Simulation summary

| compound | symmetry | system | method | remark | result | experiment |
|---|---|---|---|---|---|---|
| defect chalcopyrite cadmium aluminum sulfide | I-4, #82 | - | HSE06@PBE | - | computed direct gap Eg,dir 4.019 eV | band gap = 4.2 eV (tetragonal, approximate) |
| CsCl-type strontium monoxide | - | - | PET-OMAD-S (machine-learned potential) | - | energy relative to the rock-salt phase 368.8 meV atom⁻¹ | - |
| Ca2Co4B4ON | Cmmm | - | r2SCAN meta-GGA | - | cell volume per atom 10.2 A^3/atom | - |
| KNbO3 (potassium metaniobate) | P4mm, #99 | +2% [001] uniaxial strain, lateral dimensions fixed | HSE06 hybrid DFT | - | computed direct gap Eg,dir 3.929 eV | - |
| B2Al4P5As | P3m1, #156 | under biaxial strain of +0.75% in the (0001) plane | GGA-PBEsol | - | E_strain 1.160 meV atom⁻¹; avg. in-plane stress (+ = tension) 1.377 GPa | - |
| MgAg2SnSe4 (magnesium silver tin selenide) | P-42m, #111 | in the unit cell of MgAg2SnS4 | HSE06 hybrid DFT | - | computed Eg 1.03 eV | - |
| Ca2AuAl7 | P4mm | - | GGA-PBEsol | without LO-TO splitting | highest Γ-point phonon frequency 405 1/cm | - |
| Cd3ZnSe4 | R3m | - | HSE06 hybrid DFT | - | lowest q = 0 optical phonon frequency ν_opt (minus sign if imaginary) 30.51 1/cm | - |
| Ca2MgAl2Se6 (calcium magnesium aluminum selenide) | P1, #1 | - | optPBE-vdW | doubtful: the cell and its end members may not have kept one structure | enthalpy of mixing ΔH_mix from the R3 end members Mg3Al2Se6 and Ca3Al2Se6 33.72 meV atom⁻¹ | - |
| chalcopyrite copper aluminum selenide | - | - | SCAN | doubtful: it includes the strain energy of another functional's geometry | enthalpy of formation -0.72 eV atom⁻¹ | - |
| Fe-Cu-Ga compound Fe3Cu4Ga | P4/mmm, #123 | in the unit cell of Fe3Co4Ga | r2SCAN meta-GGA | - | mean nearest-neighbor separation 2.455 angstrom; average nearest-neighbor distance at the 14-coordinate Cu site 2.624 angstrom | - |
| BaGa3In | I4mm | on the lattice of BaGa3Al | PET-OMAD-S (machine-learned potential) | without LO-TO splitting | highest Γ-point phonon frequency 201 1/cm | - |
| Ta-Co compound Ta2Co | I4/mcm, #140 | under biaxial strain of -2% in the (001) plane | GGA-PBEsol | - | cell volume per atom 14.7 A^3/atom | unstrained Ta2Co (I4/mcm): volume = 15.49 Å³/atom (diffraction) |
| Hf2CrN3 (hafnium chromium nitride) | Immm, #71 | - | GGA-PBEsol | without LO-TO splitting | highest Γ-point phonon frequency 637 1/cm | - |
| In3GaS6 (indium gallium sulfide) | R3, #146 | - | r2SCAN meta-GGA | - | computed direct gap Eg,dir 1.133 eV | - |
| Cu2CrInO4 | C2/m | - | r2SCAN meta-GGA | not the ground state | polycrystalline shear modulus in the Voigt-Reuss-Hill approximation 48.96 GPa; VRH Young's modulus 132.9 GPa; highest Γ-point phonon frequency of the simulation cell 731.8 1/cm; largest atomic spin magnetic moment 2.644 Bohr magnetons; VRH Poisson's ratio 0.357; polycrystalline P-wave velocity 6.036 km s⁻¹ | - |
| Sc-Pt-Zn compound ScPt2Zn | I4/mmm, #139 | -2.25% [100] uniaxial strain | SCAN+rVV10 | - | cell volume per atom 15.1 A^3/atom | - |
| AgGaCl3Br | P1, #1 | +2% [100] uniaxial strain | HSE06 hybrid DFT | doubtful: two programs disagree under PBEsol | unit cell dimension b 6.292 angstrom | - |
| fergusonite lanthanum orthoniobate | C2/c, #15 | under biaxial strain of +2% in the (010) plane | r2SCAN meta-GGA | - | static k value 21.8 | unstrained LaNbO4 (C2/c): static permittivity = 19.3 (powder, microwave dielectric measurement) |
| AlN (aluminium nitride) | R3m, #160 | +0.8% [0001] uniaxial strain | r2SCAN meta-GGA | - | E_strain 0.846 meV atom⁻¹; longitudinal stress in uniaxial tension (+) or compression (−) 3.353 GPa | - |
| Ti-W-Pt compound Ti2WPt | Fm-3m, #225 | - | GGA-PBEsol | - | K0 218 GPa | - |
| Ba2SrO3 (barium strontium oxide) | Cmcm, #63 | - | PET-OMat-S (machine-learned potential) | - | cell volume per atom 20.1 A^3/atom | - |
| ScInAlN3 (scandium indium aluminum nitride) | P3m1, #156 | - | RS-DDH | - | computed Eg 2.70 eV | - |
| LaIrSb (lanthanum iridium antimonide) | P63/mmc, #194 | - | PET-OMat-S (machine-learned potential) | - | elastic constant C11 150.4 GPa; elastic constant C12 157.8 GPa; elastic constant C13 61.12 GPa; elastic constant C33 77.12 GPa; elastic constant C44 25.21 GPa | - |